Simulation summary

Measurements on GaN (P63mc) find a shear modulus of 123 GPa (isotropic average of measured elastic constants), a Young's modulus of 295 GPa (nanoindentation), a C11 of 390 GPa (298 K), a C12 of 145 GPa (wurtzite) and a C13 of 106 GPa (wurtzite). Within DFT (PBE), alpha-gallium mononitride is found to have a Hill shear modulus of 104.0 GPa, a VRH-averaged elastic modulus E of 260.7 GPa, a single-crystal elastic constant C11 of 329.0 GPa, a single-crystal elastic constant C12 of 118.9 GPa and a single-crystal elastic constant C13 of 82.13 GPa.
Within DFT (PBE), VHfTaC3 in P-3m1 (ordered P-3m1 structure with 17% unlike-atom pairs) is found to have a volume of 11.0 Å³/atom.
Within DFT-LDA, C49-titanium disilicide (under +1.5% shear between [100] and [010]) is found to have an electronic DOS in a window of about ±0.2 eV centered on the Fermi energy of 0.260 states/eV per atom, an E_strain of 1.205 meV/atom and a shear stress of 1.882 GPa.
BaSc2ZrO6 in P4/mmm was studied in r2SCAN meta-GGA, where its volume equals 12.9 Å³/atom.
Within PET-MAD-S 1.6 (machine-learned potential), TiPdSi2 in Pmn21 (remark: without LO-TO splitting) is found to have a highest optical phonon frequency at Γ of 377 cm⁻¹.
Within PET-OMat-S (machine-learned potential), Co2PtPd2Ni3 in Pmm2 is found to have a bulk modulus of 172 GPa.
In experiments on TiNi (austenite, Pm-3m) at ambient pressure, the density is 6.45 g/cm³ (typical value for wire). titanium nickelide in P-6m2 (pressurized to 7.5 GPa) was studied in DFT (PBEsol), where its a-axis length equals 2.682 angstrom, its lattice constant c equals 4.020 angstrom, its density equals 7.066 g/cm3, its average nearest-neighbor distance equals 2.537 angstrom and its average of the 12 shortest interatomic distances from the Ni site equals 2.610 angstrom.
Within DFT (PBE), ordered ZnSe0.5Te0.5 in P3m1 is found to have a volume of 26.6 Å³/atom.
Within PBE+D3(BJ), HfSnS4 in P-3m1 is found to have a m_e* of 0.45 m0.
ordered Cd0.5Zn0.5SnO3 in R3 (ordered R3 structure with 54% unlike-atom pairs) was studied in DFT (PBEsol), where its bulk modulus equals 130 GPa.
Ti3MoSi4 in Pm was studied in DFT (PBE), where its electronic DOS in a window of about ±0.2 eV centered on the Fermi energy equals 0.606 states/eV per atom.
La2CH2 in I-4m2 was studied in SevenNet-l3i5+D3(BJ) (machine-learned potential), where its heat of formation equals -0.14 eV atom⁻¹.
BaVO2S in Pmm2 (magnetic ordering: ferromagnetic) was studied in PBE+U, where its net magnetization equals 0.20 Bohr magnetons per atom.
Al5GaN6 in P3m1 was studied in r2SCAN meta-GGA, where its heat of formation equals -1.47 eV atom⁻¹.
Within DFT (PBEsol), ordered AlP0.5As0.25Sb0.25 in P-42m is found to have a transverse elastic wave velocity in the polycrystal of 3.425 km/s and a Debye temperature from elastic constants of 398.6 K.
Within DFT (PBEsol), Mg2SnSiN4 in Aem2 is found to have a m_e* of 0.24 m0.
Within DFT-LDA, ordered Zr0.5Ti0.5N in Cmmm (+1% biaxial (010) strain at constant perpendicular cell length) is found to have an electronic DOS in a window of about ±0.4 eV centered on the Fermi energy of 0.401 states/eV per atom.
ordered YSc0.5In0.25Ga0.25N2 in Cm was studied in DFT (PBEsol), where its a-axis length equals 21.77 angstrom, its b-axis length equals 3.304 angstrom, its lattice constant c equals 5.744 angstrom, its density equals 6.006 g/cm3, its average nearest-neighbor distance equals 2.267 angstrom and its angle β between the conventional lattice vectors a and c equals 96.72 deg.
TiMoN2 in P4/mmm was studied in MACE-MPA-0 (machine-learned potential) (remark: without LO-TO splitting), where its highest optical phonon frequency at Γ equals 424 cm⁻¹.
ordered LiTa0.5Nb0.5O3 in C2 was studied in DFT (PBE), where its shortest Li nearest-neighbour distance equals 2.050 angstrom and its longest Li bond length in the first coordination shell equals 2.085 angstrom.
Within TPSS, Sn5Ge in Cm (+3.6% biaxial (010) strain at constant perpendicular cell length) is found to have an electronic DOS in a window of about ±0.4 eV centered on the Fermi energy of 0.129 states/eV per atom.
RuCo2NiSi8 in P2/m was studied in PET-OMat-S (machine-learned potential), where its heat of formation equals -0.39 eV atom⁻¹.
zinc germanium dinitride in P21/c (-1% axial strain in the [100] direction) was studied in DFT (PBE), where its longest Zn bond length in the first coordination shell equals 2.107 angstrom and its avg. transverse strain ε_T equals 0.242 %.
ordered Sc0.8Al0.1In0.1N in R-3m (pressurized to 12 GPa) was studied in DFT (PBE), where its a-axis length equals 3.135 angstrom, its lattice constant c equals 76.09 angstrom, its density equals 4.934 g/cm3, its average nearest-neighbor distance equals 2.200 angstrom, its shortest Sc nearest-neighbour distance equals 2.192 angstrom and its longest Sc bond length in the first coordination shell equals 2.222 angstrom.
Within SevenNet-l3i5 (machine-learned potential), ordered Ba0.5Sr0.5RuO3 in Amm2 (remark: without LO-TO splitting) is found to have a highest optical phonon frequency at Γ of 549 cm⁻¹.
Within r2SCAN meta-GGA, a two-dimensional crystal of iron monosulfide (uniaxial strain ε_yy = +0.75%, y in-plane and ⊥ shortest lattice vector) is found to have a work function φ of 4.91 eV.
Within rev-vdW-DF2, SbB3N4 in C2/m is found to have a calculated electronic band gap of 0.00 eV.
Experiment gives CuCl (zincblende, F-43m) a band gap of 3.4 eV. wurtzite CuCl in P63mc was studied in PBE0, where its calculated min. direct gap equals 2.446 eV.
Within DFT-LDA, cubic rhenium(VI) oxide (+2% axial strain in the [001] direction) (remark: doubtful) is found to have an electronic DOS in a window of about ±0.2 eV centered on the Fermi energy of 0.210 states/eV per atom.
Within PET-OMAD-S (machine-learned potential), A15 trimolybdenum silicide in Pm-3n (under +4.5% shear between [110] and [001]) is found to have an E_strain of 10.50 meV/atom and a shear stress of 5.277 GPa.
In experiments on CrAs (Pnma), the volume is 15.57 Å³/atom (diffraction). Within PET-OMat-S (machine-learned potential), chromium monoarsenide in P63/mmc is found to have a volume of 16.5 Å³/atom.
Within DFT-LDA, K4CdP2 in R-3m (+3% uniaxial strain along [0001]) is found to have a softest optical mode frequency at q = 0 (negative if unstable) of 56.93 cm⁻¹.